Simulation summary

Ba1 Bi1 Zr1 (I4/mmm) by r2SCAN => E_form -0.62 eV atom⁻¹
F5 Th1 Tl1 (C2/m) by r2SCAN => atomic volume 16.9 Å^3/atom
α-cobalt iodide by r2SCAN+rVV10 => net magnetic moment μ 0.00 μ_B/atom
InAlP2 (Pna21) by DD-r2SCANH with spin-orbit coupling => calculated bandgap 2.69 eV [experimental value: Al0.5In0.5P (alloy, F-43m): smallest direct gap 2.69 eV (film, 5 K)]
Au5 Mg3 (Cmmm) by r2SCAN => exothermicity of the N₂ uptake reaction 1.57 eV per molecule, N₂ mass uptake (step 1) 1.2 %
Ga1 Lu1 O4 Zn1 (R3m) by r2SCAN => D_calc 7.42 g/cm³, energy above the convex hull of competing phases 40 meV atom⁻¹, cohesive energy per atom 5.44 eV atom⁻¹
Au1 Cu1 Hf6 (Pm3̄) by r2SCAN => calculated bandgap 0.00 eV
Gd4 N2 S1 Se2 (C2/m) by r2SCAN+rVV10 => E_form -2.13 eV atom⁻¹
Gd2 Ge1 O6 Zn1 (P2₁/c) by r2SCAN => E_form -2.79 eV atom⁻¹
Cl6 Cs3 Ga1 (F4̄3m) by r2SCAN => net magnetic moment μ 0.00 μ_B/atom
Ga1 Sc1 Ti1 (P6₃/mmc) by PBE => net magnetic moment μ 0.00 μ_B/atom
potassium hexafluorotantalate (P3̄1c) by r2SCAN => E_form -3.50 eV atom⁻¹
Cs2HgO2 (I4/mmm) by HSE06 => atomic volume 29.0 Å^3/atom [experimental value: volume 27.46 Å³/atom (diffraction)]
Hf5Tl (P-62m) by r2SCAN => E_form 0.03 eV atom⁻¹
Au1 S3 Ta1 (Cmcm) by r2SCAN => E_form -0.73 eV atom⁻¹
KTbO2 (R-3m) by r2SCAN => atomic volume 16.2 Å^3/atom
sodium hexafluorotantalate (Fm3̄m) by r2SCAN => D_calc 3.62 g/cm³, cohesive energy per atom 5.26 eV atom⁻¹
Ba3 I3 Sb1 (Pmma) by r2SCAN+rVV10 => atomic volume 48.7 Å^3/atom
As1 Mg1 Rb1 (P4/nmm) by PBE => D_calc 3.46 g/cm³, cohesive energy per atom 2.41 eV atom⁻¹
CsTlSrTe3 (Cmcm) by PBE => D_calc 5.00 g/cm³, energy above the convex hull of competing phases 43 meV atom⁻¹, cohesive energy per atom 2.86 eV atom⁻¹
I6 Tc1 V1 (Fdd2) by r2SCAN+rVV10 => maximum on-site magnetic moment 2.36 μ_B, magnetization 0.00 T, energy advantage of parallel spin alignment over the best alternative arrangement -153.9 meV per magnetic atom
gamma-cobalt orthosilicate, transition: Curie by r2SCAN+U fit to orders => paramagnetic Curie temperature θ_p by total-energy mapping of magnetic orders 59 K [experimental value: Co2SiO4 (orthorhombic, Pnma): Curie-Weiss temperature -65 K]
FeNbO4 (I41md) by r2SCAN+U => D_calc 5.28 g/cm³, energy above the convex hull of competing phases 31 meV atom⁻¹
Co3 Ga4 Ir5 Mn4 (P4̄3m) by r2SCAN => E_form -0.43 eV atom⁻¹
Al2 Li1 Na1 Se4 (Amm2) by HSEsol => E_form -1.17 eV atom⁻¹
As1 Rb3 Te4 (I4̄3m) by r2SCAN+rVV10 => atomic volume 40.5 Å^3/atom
Ga2 Mg1 Pd1 (Cmcm) by r2SCAN => D_calc 6.62 g/cm³, cohesive energy per atom 3.35 eV atom⁻¹, DOS at the Fermi level 0.28 per eV per atom
dipotassium oxide (R3̄m) by vdW-DF3-opt2 => exfoliation energy normalised by in-plane area 5.6 meV Å⁻²
AlB2-type chromium diboride by PBE => E_form -0.35 eV atom⁻¹ [experimental value: formation enthalpy -31 kcal/mol (C32, hexagonal)]
C1 N1 U1 (C2/m) by r2SCAN (remark: the magnetic order is undecided) => net magnetic moment μ 0.40 μ_B/atom
ZrCuGe (Pnma) by r2SCAN => atomic volume 16.1 Å^3/atom
GeTa2O6 (C2/c) by PBE => E_form -2.47 eV atom⁻¹